DFT results

At the optB88-vdW level, Ta₂Nb₂Si₃Ge [Pm, No. 6] shows a density of states within about 0.2 eV of the Fermi level of 0.404 states/eV per atom.
According to r²SCAN, MnPbSnO₅ [C2/m, No. 12] has a magnetic moment of 0.38 μB/atom.
At the PET-OMat-S (machine-learned potential) level, In2Au3Sb5 [R3m] shows a volume of 32.3 Å³/atom.
At the PBE0 level, Sr2TiSnO6 [P4/mmm] shows a calculated smallest direct gap of 4.535 eV.
According to GGA-PBEsol, MoB-type tungsten monoboride ((001)-plane biaxial strain: +0.8%) has a volume of 10.4 Å³/atom. Experimentally, unstrained WB (I41/amd) has a volume of 10.27 Å³/atom (diffraction).
At the GGA-PBEsol level, RuNiGeSi [P2₁, No. 4] (uniaxially strained by -1% along [010]) shows a volume of 12.6 Å³/atom.
At the GGA-PBEsol level, Au₂Ga [I4/mmm, No. 139] (remark: without LO-TO splitting) shows a highest zone-center phonon of 130 cm-1.
At the GGA-PBEsol level, Ga₄Al₂N₃P₃ [P3m1, No. 156] shows a formation energy of -0.39 eV/atom.
At the optB88-vdW level, W₂IrPt [Pmm2, No. 25] ((100)-plane biaxial strain: -0.75%) shows a volume of 15.2 Å³/atom.
According to SCAN, WMoAl₁₀ [P312, No. 149] (remark: doubtful: it includes the strain energy of another functional's geometry) has a formation energy of -0.22 eV/atom.
According to r²SCAN, LaV2F11 [I4/mcm] has a largest spin moment on one atom of 0.980 μB.
At the rVV10 level, SnGe₇S₈ [Cm, No. 8] shows a formation energy of -0.46 eV/atom.
At the PBE+D3(BJ) level, barium monoxide [P4/nmm, No. 129] shows an electron effective mass of 0.44 m_e. When BaO (phase not stated) is measured, the electron mass is 0.86 m_e (500 to 700 K, polaron, Hall mobility).
According to LDA, TaNbMo₂ [C2/m, No. 12] has a density of states within about 0.2 eV of the Fermi level of 0.647 states/eV per atom and a mean Fermi velocity of 6.759 10⁵ m/s.
According to GGA-PBE, tetragonal strontium magnesium tungstate (5 GPa) has a static dielectric constant of 19.8.
According to SevenNet-l3i5 (machine-learned potential), Ge₂ZrHfO₆ [P4/mmm, No. 123] has a volume of 14.0 Å³/atom.
According to CHGNet 0.3.0+D3(BJ) (machine-learned potential), Cs2ScAgCl6 [P4/mmm] (P4/mmm order with 67% unlike pairs) has an energy relative to the Fm-3m order of 18.34 meV/atom.
At the PET-MAD-S 1.6 (machine-learned potential) level, hexagonal yttrium disilicide shows an elastic constant C44 of 42.79 GPa, a Poisson's ratio (Hill average) of 0.340, a longitudinal speed of sound in a polycrystal of 5.362 km/s, a transverse speed of sound in a polycrystal of 2.641 km/s and an elastic Debye temperature of 329.8 K.
At the PBE+SOC level, cesium-I ((111)-plane biaxial strain: -1.5%) shows a volume of 81.5 Å³/atom. As measured, unstrained Cs (Im-3m) has a volume of 111.66 Å³/atom (78 K, diffraction).
At the LDA level, a sheet of SnGeSe4 (+1.2% biaxial strain in its plane) (remark: doubtful: the gap is so narrow that the bands may be inverted) shows a hole mass (harmonic mean over directions) of 0.356 m_e.
At the GGA-PBEsol level, PtNi3 [Pm-3m] (on the lattice of MnNi3) (remark: without LO-TO splitting) shows a highest zone-center phonon of 319 cm-1.
According to r²SCAN, Sr₂ZnBi₂ [Ibam, No. 72] (uniaxially strained by +2.4% along [001]) (remark: doubtful) has a density of states within about 0.2 eV of the Fermi level of 0.038 states/eV per atom.
At the r2SCAN+rVV10 level, Sr₃P₄ [Fdd2, No. 43] shows an electron effective mass of 0.75 m_e.
At the PW91 level, Si₂GeSn [Pmm2, No. 25] (uniaxially strained by +1% along [001]) shows an energy relative to the unstrained cell of 0.629 meV/atom and a uniaxial stress, positive in tension of 0.862 GPa.